compound & space group & case & theory & remark & result & experimental value \\
\hline
V$_{3}$Mo$_{2}$Ru intermetallic & P4/mmm & (101) surface, 11.4 Å thick film & DFT (r2SCAN) & - & work function φ 3.79 eV & - \\
monoclinic ZrO2 & P21/c & (110) surface, 10.9 Å film & HISS & - & theoretical bandgap 6.04 eV & bulk ZrO2 (P21/c): band gap 5.5 eV \\
hafnium tantalum silicide (Hf$_{2}$Ta$_{3}$Si$_{4}$) & P2$_{1}$/c & neutral $\mathrm{V_{Si}}$ defect (next to 4 Hf, 1 Si and 4 Ta), 36-atom simulation cell & optB88-vdW & - & density of electronic states g(E) within roughly 0.4 eV on either side of the Fermi level 0.319 states/eV per atom & - \\
IrCoZn$_{6}$ intermetallic & Pmm2 & $\mathrm{Mg_{Zn}}$ defect (site 1 of 4), substitution level 1/24 & vdW-DF-cx & - & density of electronic states g(E) within roughly 0.4 eV on either side of the Fermi level 0.436 states/eV per atom & - \\
Hf$_{2}$Nb$_{2}$In intermetallic & I4/mmm & $\mathrm{Ag_{In}}$ defect, substitution level 1/5 & DFT (LDA) & doubtful: it includes the strain energy of another functional's geometry & substitution energy E$_{sub}$ 0.45 eV & - \\
BaMgAg intermetallic & Pnma & (001) surface, 9.0 Å thick film & rev-vdW-DF2 & doubtful: it includes the strain energy of another functional's geometry & specific surface energy 0.61 J m⁻² & - \\
tantalum diselenide & Cm & $\mathrm{I_{Se}}$ defect (site 1 of 2), substitution level 1/24 & rVV10 & - & density of electronic states g(E) within roughly 0.4 eV on either side of the Fermi level 0.584 states/eV per atom & - \\
GeSi$_{2}$ & P6$_{3}$/mmc & neutral $\mathrm{V_{Ge}}$ defect, 36-atom simulation cell & optB86b-vdW & doubtful: the moment doesn't fit the electron count, so bands are partly filled on this k-mesh & total magnetization of the cell 0.651 μB; largest single-site spin moment (m$_{max}$) 0.129 μB & - \\
zirconium titanium tin sulfide (ZrTi$_{2}$Sn$_{2}$S$_{10}$) & P3m1 & $\mathrm{Br_{S}}$ defect (site 6 of 10), substitution level 1/30 & DFT (LDA) & - & theoretical gap between the highest occupied and lowest unoccupied levels 0.000 eV & - \\
ordered In$_{0.75}$Ga$_{0.25}$P$_{0.25}$Sb$_{0.75}$ & R3m & $\mathrm{Si_{P}}$ defect, substitution level 1/4 & DFT (LDA) & - & density of electronic states g(E) within roughly 0.4 eV on either side of the Fermi level 0.165 states/eV per atom & - \\
Cu2ZnSiSTe3 & Cm & Sb substituting for Te (site 1 of 2), 1 in 12 & hybrid DFT (HSE06) & doubtful: the run may have ended in a false, metastable or unconverged electronic or spin state & theoretical maximum bandgap in the neighbourhood of the Fermi energy 0.709 eV; theoretical gap between the highest occupied and lowest unoccupied levels 0.000 eV & - \\
barium platinum silicide (Ba$_{2}$PtSi) & Amm2 & $\mathrm{Sr_{Ba}}$ defect (next to 6 Ba, 3 Pt and 4 Si), substitution level 1/16 & r2SCAN+SOC & doubtful: it includes the strain energy of another functional's geometry & substitution energy E$_{sub}$ 0.00 eV & - \\
calcium rhodium nitride (Ca$_{2}$RhN$_{2}$) & I4/mmm & (001) surface, 6.1 Å thick film & HSEsol & - & density of electronic states g(E) within roughly 0.2 eV on either side of the Fermi level 0.589 states/eV per atom & - \\
ordered Sn$_{0.5}$Ge$_{0.5}$S$_{0.5}$Se$_{1.5}$ & Cm & 2D form, 1 monolayer & HSE06+D3(BJ) & - & theoretical direct band gap 1.070 eV & - \\
Sc$_{3}$GeS$_{2}$ & P$\bar{3}$m1 & - & MACE-MPA-0 (machine-learned potential) & - & ΔH$_{f}$ -1.53 eV per atom & - \\
lead tin sulfide (PbSnS$_{2}$) & C2/m & neutral $\mathrm{V_{Sn}}$ defect (site 1 of 3), 48-atom simulation cell & DFT (r2SCAN) & - & mean outward relaxation of the nearest neighbours around the defect 0.127 angstrom; maximum host-atom displacement Δr$_{max}$ 0.209 angstrom & - \\
Ta$_{2}$Mn intermetallic & I4/mmm & (001) surface, 4.8 Å thick film & HSE03 & doubtful: it includes the strain energy of another functional's geometry & specific surface energy 3.33 J m⁻² & - \\
Pt2Ga2Al & P-3m1 & - & DFT (r2SCAN) & - & lattice parameter along the a axis 4.246 angstrom; unit-cell parameter c 5.177 angstrom & - \\
Hf$_{2}$NbGa intermetallic & - & slab model of the (110) surface, film thickness ~7 Å & DFT (PBEsol) & - & lattice parameter along the a axis 4.859 angstrom; unit-cell parameter b 6.286 angstrom; mean NN distance 2.844 angstrom; thickness between the outermost atoms 5.227 angstrom & - \\
BaSiF6 & Fm-3m & (110) surface, 6.0 Å film & DFT (PBEsol) & - & E$_{vac}$ − E$_{CBM}$ 2.18 eV & - \\
monoclinic iron(III) niobate & P2/c & neutral $\mathrm{Nb_{i}}$ defect, 24-atom simulation cell & DFT (r2SCAN) & doubtful & largest single-site spin moment (m$_{max}$) 3.712 μB & - \\
Zn$_{2}$OS & I$\bar{4}$2d & (110) surface, 8.7 Å thick film & hybrid DFT (HSE06) & - & mean NN distance 2.024 angstrom; film thickness measured between the outermost atomic centers 7.538 angstrom; minimum distance between any two atoms 1.860 angstrom & - \\
LaPd$_{6}$Bi intermetallic & P4/mmm & $\mathrm{Ni_{Pd}}$ defect (next to 4 La and 8 Pd), substitution level 1/24 & DFT (PBEsol) & - & density of electronic states g(E) within roughly 0.4 eV on either side of the Fermi level 0.382 states/eV per atom & - \\
Ba2AuGa3Al4 & P-4m2 & - & DFT (LDA) & - & density of electronic states g(E) within roughly 0.4 eV on either side of the Fermi level 0.367 states/eV per atom & - \\